First-principles data

According to r2SCAN+U, orthorhombic Ru2VO4F2 in No. 31 has a density of 5.99 g/cm³, an energy above competing phases of 71 meV/atom and a states at Fermi level of 0.23 per eV per atom.

At the r²SCAN level, monoclinic Hf5Fe2Cu in No. 8 (remark: the magnetic order is undecided) shows a net magnetic moment of 0.4 μB per atom.

According to r2SCAN+rVV10, monoclinic Cu3SiTe in No. 13 has a net magnetic moment of 0.0 μB per atom.

According to r²SCAN, Ba2LaAg2 in Cmmm has a density of 5.64 g/cm³, an energy above competing phases of 52 meV/atom, a cohesive energy of 2.91 eV/atom and a states at Fermi level of 0.98 per eV per atom.

According to r²SCAN, trigonal Cr2CoGa in No. 164 has a formation energy of -0.1 eV per atom.

At the r2SCAN+rVV10 level, monoclinic RuIrTaSe6 in No. 8 shows a density of 8.58 g/cm³, an energy above competing phases of 55 meV/atom, a cohesive energy of 4.94 eV/atom and a states at Fermi level of 0.07 per eV per atom.

According to r²SCAN, an orthorhombic Mg2GeS4(1 0 0) slab in No. 62 has an ionization potential of 6.8 eV.

At the r²SCAN level, GdIrO3 in P21/c shows a volume of 13 Å³ per atom.

At the r²SCAN level, cubic TaO in No. 221 shows a volume of 12 Å³ per atom. Experiment gives TaO (Fm-3m) a volume of 10.50 Å³/atom (diffraction).

According to r²SCAN, tetragonal Co2Pd3ZnAl3 in No. 107 (remark: the magnetic order is undecided) has a net magnetic moment of 0.0 μB per atom.

At the r²SCAN level, monoclinic MgB12H9 in No. 12 shows a shear modulus of 32 GPa and a Young's modulus of 77 GPa.

At the r2SCAN+rVV10 level, monoclinic TiTeF8 in No. 14 shows a theoretical least direct gap of 4.12 eV.